Computed values

Compound; Space group; System; measured; Theory; Calculated minimum direct energy gap [eV]
TiZrO4; P-4m2; -; TiZrO4 (alloy, Pbcn): band gap = 3.65 eV (diffuse reflectance at room temperature); GW (G0W0@PBE); 3.931
H2CdO2; P-3m1; -0.5% uniaxial strain along [0001]; -; HSE06@PBE; 3.653
CdPtH6; R-3; at 3 GPa; -; DFT-PBEsol; 2.160
Cs3La3Si2Cl4; Cc; -; -; HSE06@PBE; 1.325
ScInN2; R-3m; -2% biaxial strain in the (0001) plane; -; r2SCANh; 3.579
BiSb3Se4Te2; Pm; -1.5% biaxial strain in the (001) plane; -; HSEsol; 0.551
Ga2TeSe; R3m; -; GaTe0.5Se0.5 (alloy, monoclinic, C2/m): band gap = 1.8 eV (nanostructure, photoluminescence); HSE06@PBE; 0.725
K4SbVO6; P3; -; -; HSEsol; 2.853
La2Y2N3F3; Pm; -; -; HSE06@PBE; 3.450
La2ScAlO6; C2/m; +3% biaxial strain in the (100) plane, other dimensions held; -; DFT (LDA); 3.896
HfZrN2I2; -; 2D slab; -; HSE06@PBE; 3.056
tetragonal BaTiO3; P4mm; -; smallest direct gap = 3.05 eV (tetragonal, single crystal, 298 K, from k^2 extrapolation, optical absorption edge); PBE0; 4.467
WS2; -; sheet, +0.8% biaxial strain in its plane; -; GFN1-xTB (tight binding); 2.024
In2TeSe; P-6m2; -; -; DFT-HSE06; 0.696
YAgSTe; Pmm2; -; -; SCAN; 0.901
In3GaP4; Amm2; +1.5% biaxial strain in the (001) plane; In0.75Ga0.25P (P63mc): band gap = 1.6 eV (nanostructure, 10 K, photoluminescence assigned to band-to-band emission); HSE06@PBE; 1.202